MgTe (P42/mnm), +0.5% uniaxial strain along [100]
functional: RS-DDH
photon energy at which the absorption coefficient reaches 10 μm⁻¹: 4.350 eV
spectral reflectance at 589 nm: 15.26 %
refractive index at 589 nm: 2.282
imaginary part of the refractive index at 589 nm: 0.000
refractive index at 193 nm: 2.244
imaginary part of the refractive index at 193 nm: 2.148

Al2ScLaO6 (P-3m1, trigonal), +1.5% uniaxial strain parallel to [11-20]
functional: PBEsol
photon energy at which the absorption coefficient reaches 10 μm⁻¹: 4.247 eV
spectral reflectance at 589 nm: 13.31 %
refractive index at 589 nm: 2.149
imaginary part of the refractive index at 589 nm: 0.000
refractive index at 193 nm: 2.429
imaginary part of the refractive index at 193 nm: 1.052

Ga6P2AsSb3 (P3m1, trigonal)
functional: rMGGAC
photon energy at which the absorption coefficient reaches 10 μm⁻¹: 2.762 eV
spectral reflectance at 589 nm: 30.79 %
refractive index at 589 nm: 3.492
imaginary part of the refractive index at 589 nm: 0.064
refractive index at 193 nm: 1.350
imaginary part of the refractive index at 193 nm: 2.715

B20 RuGe (P213, cubic), ε = +1.5% along [001], all other strain components zero
functional: HSE06
remark: doubtful
photon energy at which the absorption coefficient reaches 10 μm⁻¹: 0.704 eV
spectral reflectance at 589 nm: 50.47 %
refractive index at 589 nm: 4.889
imaginary part of the refractive index at 589 nm: 2.191
refractive index at 193 nm: 2.699
imaginary part of the refractive index at 193 nm: 2.731

thortveitite-type scandium pyrogermanate
functional: r2SCAN50
photon energy at which the absorption coefficient reaches 10 μm⁻¹: 10.04 eV
spectral reflectance at 589 nm: 6.118 %
refractive index at 589 nm: 1.657
imaginary part of the refractive index at 589 nm: 0.000
refractive index at 193 nm: 1.772
imaginary part of the refractive index at 193 nm: 0.000
lab value: refractive index 1.847

Cu3La3Sb4 (I-43d, cubic), +1.5% equibiaxial strain in (110)
functional: HSE06
photon energy at which the absorption coefficient reaches 10 μm⁻¹: 1.387 eV
spectral reflectance at 589 nm: 52.27 %
refractive index at 589 nm: 4.464
imaginary part of the refractive index at 589 nm: 2.748
refractive index at 193 nm: 1.201
imaginary part of the refractive index at 193 nm: 2.171

SnMnAgTlI6 (R3, rhombohedral)
functional: DSH
photon energy at which the absorption coefficient reaches 10 μm⁻¹: 3.560 eV
spectral reflectance at 589 nm: 17.52 %
refractive index at 589 nm: 2.440
imaginary part of the refractive index at 589 nm: 0.000
refractive index at 193 nm: 1.970
imaginary part of the refractive index at 193 nm: 1.645

stannite-type CZGS, ε = +3% along [001], all other strain components zero
functional: HSE06
photon energy at which the absorption coefficient reaches 10 μm⁻¹: 2.998 eV
spectral reflectance at 589 nm: 21.01 %
refractive index at 589 nm: 2.689
imaginary part of the refractive index at 589 nm: 0.093
refractive index at 193 nm: 2.497
imaginary part of the refractive index at 193 nm: 1.318
lab value: unstrained Cu2ZnGeS4 (I-4): refractive index 2.65 (at 886 nm, variable-angle spectroscopic ellipsometry)